Formula & Symmetry & Case & experimental value & Method & Remark & Result \\
\hline
orthorhombic SiSe2 & Ibam & at 0.5 GPa & SiSe2 (phase not stated) at ambient pressure: band gap = 2.4 eV & r2SCAN0 & - & theoretical VBM–CBM gap 3.48 eV \\
orthorhombic Cd3 Hg1 Se2 Te2 & Amm2 & - & - & DFT (PBEsol) & - & enthalpy of formation -0.38 eV per atom \\
rhombohedral Al3 Co4 La1 & R-3m & - & - & DFT (r2SCAN) & - & D(E) averaged from about 0.2 eV below to about 0.2 eV above E$_{F}$ 0.710 states/eV per atom \\
tetragonal Ba1 Mg1 O2 & P4/nmm & external pressure of 16 GPa & - & MACE-MPA-0 (machine-learned potential) & - & mean atomic volume 13.7 Å3/atom \\
hexagonal C1 Sn1 Ti1 Zr1 & P-6m2 & - & - & DFT (PBEsol) & - & second-order elastic constant C$_{33}$ 260.9 GPa; second-order elastic constant C$_{44}$ 100.7 GPa; Poisson's ratio (Hill) 0.228; isotropic aggregate V$_{P}$ 6.195 km/s; transverse sound velocity v$_{t}$ of the polycrystalline aggregate 3.676 km/s; θ$_{D}$ from the mean sound velocity 480.3 K \\
rhombohedral Nb1 S2 & R-3m & - & - & r2SCAN+D3(BJ) & - & D(E) averaged from about 0.2 eV below to about 0.2 eV above E$_{F}$ 0.612 states/eV per atom; Fermi-surface average of v$_{F}$ 4.415 10⁵ m/s \\
Sc2SbAsO6 & R3m & -0.8% biaxial strain in the (10-10) plane & - & hybrid DFT (HSE06) & - & lowest optical phonon frequency at Γ (imaginary shown as negative) 73.61 cm⁻¹ \\
hexagonal N6 Nb1 Ta5 & P-6 & - & - & DFT (r2SCAN) & - & electron-phonon resistivity at 300 K 14.0 micro-ohm cm \\
orthorhombic Cd1 Mg1 O4 Zn2 & Pmm2 & - & - & DFT (r2SCAN) & - & m$_{e}$* 0.22 m_e \\
tetragonal Fe1 Ga2 Te4 & P-42m & -3.6% uniaxial strain parallel to [001] & - & PET-OMat-S (machine-learned potential) & not the ground state; without LO-TO splitting & highest optical phonon frequency at Γ 216 cm⁻¹ \\
MgCdSi2As4 & I-4 & - & - & DFT (LDA) & - & mean atomic volume 23.3 Å3/atom \\
orthorhombic In1 Ti2 & Cmcm & - & - & DFT (PBEsol) & without LO-TO splitting & highest optical phonon frequency at Γ 268 cm⁻¹ \\
trigonal Ag2 Ga1 In1 O4 & P-3m1 & - & - & hybrid DFT (HSE06) & - & lowest optical phonon frequency at Γ (imaginary shown as negative) 30.21 cm⁻¹ \\
orthorhombic Hf2 N1 Ti1 & Immm & - & - & PET-OMat-S (machine-learned potential) & - & K$_{0}$ 141 GPa \\
Ba3Sc2Cu2O5S2 & I4/mmm & - & a = 4.146 Å (powder XRD) & hybrid DFT (HSE06) & - & cell parameter a 4.135 Å; c lattice constant 27.28 Å; density 5.505 g cm⁻³; average nearest-neighbor distance ⟨d$_{NN}$⟩ 2.312 Å \\
tetragonal ordered GaP$_{0.5}$Sb$_{0.5}$ & I-42d & - & - & MS2 & doubtful: it includes the strain energy of another functional's geometry & enthalpy of formation -0.24 eV per atom \\
tetragonal In2 Pd3 & I4/mmm & in the Pd$_{3}$Al$_{2}$ lattice & - & DFT (LDA) & - & D(E) averaged from about 0.2 eV below to about 0.2 eV above E$_{F}$ 0.321 states/eV per atom \\
rhombohedral Ag1 Au1 La1 Zn1 & R3m & - & - & DFT (r2SCAN) & - & basal-plane ρ$_{e}$-ph at 300 K 38.49 micro-ohm cm; phonon contribution to the c-axis resistivity at 300 K 120.9 micro-ohm cm; electron-phonon coupling parameter 0.909; electron MFP at 300 K 2.651 nm \\
rhombohedral ordered In$_{0.375}$Ga$_{0.625}$P & R3m & - & - & DFT (PBEsol) & - & mean atomic volume 22.0 Å3/atom \\
rhombohedral Ga2 Mg1 O6 Zn2 & R3m & - & - & DFT (r2SCAN) & - & lowest optical phonon frequency at Γ (imaginary shown as negative) 59.14 cm⁻¹; mean electronic dielectric constant ε$_{∞}$ 3.784; long-wavelength index of refraction (isotropic average) 1.945; linear birefringence (e-ray index minus o-ray index) -0.020 \\
tetragonal Hf4 Si4 Ta1 Ti1 & P4/m & - & - & PET-OMat-S (machine-learned potential) & - & enthalpy of formation -0.80 eV per atom \\
trigonal Al2 Ga1 Pt9 & P-3m1 & - & - & AM05 & doubtful: it includes the strain energy of another functional's geometry & enthalpy of formation -0.62 eV per atom \\
orthorhombic Cu2 Sn1 Te3 & Imm2 & - & - & PET-MAD-S 1.6 (machine-learned potential) & without LO-TO splitting & highest optical phonon frequency at Γ 185 cm⁻¹ \\
trigonal Ge3 Si2 Sn1 & P3m1 & - & - & hybrid DFT (HSE06) & doubtful & theoretical VBM–CBM gap 0.30 eV \\
Cu2Ga2STe3 & C2 & +3.6% shear strain between [100] and [010] & - & r2SCANh & - & theoretical smallest valence-to-conduction band gap at the same k-point 1.378 eV; E$_{strained}$ − E$_{unstrained}$ 4.322 meV/atom; shear stress τ 1.548 GPa \\
orthorhombic Ag1 Li3 & Cmmm & - & - & N12 & - & mean atomic volume 16.9 Å3/atom \\
orthorhombic Be1 Se1 Te1 Zn1 & Pmm2 & +3.6% strain along [001], no Poisson relaxation & - & SCAN & - & E$_{strained}$ − E$_{unstrained}$ 7.755 meV/atom; uniaxial stress σ (positive in tension) 3.392 GPa \\
tetragonal Fe1 Ni1 Pt2 & P4/mmm & +1% equibiaxial strain in (001), other strain components zero & - & EAM (force field) & - & lowest optical phonon frequency at Γ (imaginary shown as negative) 100.1 cm⁻¹ \\
monoclinic Cs1 H4 P2 Rb1 & Pm & - & - & DFT (LDA) & - & m$_{e}$* 0.38 m_e \\
trigonal Au1 Cu4 In1 & P3m1 & - & - & hybrid DFT (HSE06) & - & mean atomic volume 15.2 Å3/atom \\
orthorhombic K3 S2 Se2 V1 & Cmm2 & - & - & DFT (PBEsol) & - & m$_{e}$* 3.45 m_e \\
ilmenite-type NaMnCl$_{3}$ & - & - & - & revM11 & - & theoretical VBM–CBM gap 10.36 eV \\